Simulation summary

## Ag2HgGeSe2S2 (#5)
r2SCAN meta-GGA results
atomic volume: 24.8 Å³ per atom

## Mg2MnGeO6 (R-3)
r2SCAN+U results
atomic volume: 9.7 Å³ per atom

## Mg3Al2P4 (#111)
r2SCAN meta-GGA results
atomic volume: 21.1 Å³ per atom

## Li5TaMo5Se8 (#1)
r2SCANh results
atomic volume: 18.4 Å³ per atom

## barium metaborate(001) surface (#60)
r2SCAN+rVV10 results
surface energy γ: 0.39 J/m²

## Li2Ca2MgSn2Te6 (#160)
r2SCAN+rVV10 results
calculated lowest direct bandgap: 1.04 eV

## NaNiVO4 (R-3)
r2SCAN+U results
net spin moment: 0.00 μB/atom

## ZrRe12Tc12Ge4 (#217)
r2SCAN meta-GGA results
incompressibility: 297 GPa

## Ta2ReP (#121)
r2SCAN+rVV10 results
calculated density: 15.87 g/cm3
decomposition energy (negative if stable): 266 meV/atom
cohesion energy: 7.57 eV/atom
DOS at EF: 0.48 per eV per atom

## Ti9C6Sb2Cl4 (C2/m)
r2SCAN meta-GGA results
net spin moment: 0.00 μB/atom

## ZrRuB (#51)
DFT (PBEsol) results
calculated density: 8.66 g/cm3
decomposition energy (negative if stable): 50 meV/atom
DOS at EF: 0.32 per eV per atom

## Th2InSb (R-3m)
r2SCAN+rVV10 results
atomic volume: 32.4 Å³ per atom

## Mg6TiSe8 (#225)
r2SCAN+rVV10 results
net spin moment: 0.00 μB/atom

## TlPaO3 (#221)
r2SCAN+rVV10 results
shear modulus: 62 GPa
Young's modulus E: 163 GPa

## Y4CuTe3 (#221)
r2SCAN+rVV10 results
net spin moment: 0.18 μB/atom

## NiCu12Ga3 (Im-3m)
r2SCAN-L results
calculated density: 8.83 g/cm3
DOS at EF: 0.38 per eV per atom

## Be2ZnH6 (#72)
HSE06 hybrid DFT results
E_f: -0.02 eV/atom

## ReCoB4 (Pmma)
DFT (PBEsol) results
calculated density: 9.59 g/cm3
DOS at EF: 0.28 per eV per atom

## K2Sr2Mg5Ti2Sb6TeO30 (#143)
r2SCAN+rVV10 results
E_f: -2.35 eV/atom

## V7Si (#139)
r2SCAN meta-GGA results
remark: 30% if the elements aren't told apart
area fraction of the dominant facet family in the Wulff shape: 16 %

## Cs2SiAs2 (#132)
r2SCAN+rVV10 results
incompressibility: 18 GPa

## Ba3NTe (#63)
r2SCAN meta-GGA results
shear modulus: 11 GPa
Young's modulus E: 27 GPa

## Sc6NbTe7I7 (P321)
r2SCAN+D4 results
net spin moment: 0.00 μB/atom

## Li4TaNb3O12 (#146)
HSE06 hybrid DFT results
calculated electronic band gap: 5.13 eV
experiment: LiNb0.75Ta0.25O3 (alloy, R3c): band gap 4.1 eV (diffuse reflectance)